- CoPdAu2In in P3m1: PBEsol calculated bandgap energy 0.00 eV
- ordered PbGe0.25Si1.75 in P3m1, pressure: 8 GPa: HSE06 calculated bandgap energy 0.00 eV
- MgIn2 in I4/mmm, under uniaxial strain of +4.5% in the [110] direction: LDA (remark: doubtful) E_strained − E_unstrained 2.039 meV per atom
- CsMnFeCl6 in P-31m: WC (remark: doubtful: it includes the strain energy of another functional's geometry) E − E(P312 ordering) -8.064 meV per atom
- Pt2Ag in I4/mmm: EAM (force field) volume per atom 15.3 Å³ per atom
- LaPdInGa2 in Imm2, ε_biax = +4.5% in the (100) plane: SevenNet-l3i5 (machine-learned potential) E_strained − E_unstrained 20.72 meV per atom, mean in-plane stress (negative in compression) 3.254 GPa
- hexagonal Pu2O3, under uniaxial strain of +1.2% in the [11-20] direction: PBEsol largest local spin magnetic moment μ_spin 4.183 μB, E_strained − E_unstrained 0.700 meV per atom, uniaxial stress (tension positive) 1.351 GPa [experiment: Pu2O3 (P-3m1): ordered moment 0.6 μB (for Pu, below 19 K, by neutron diffraction, on a polycrystal)]
- GdCuO2 in R-3m: r2SCAN CBM effective mass 0.62 m0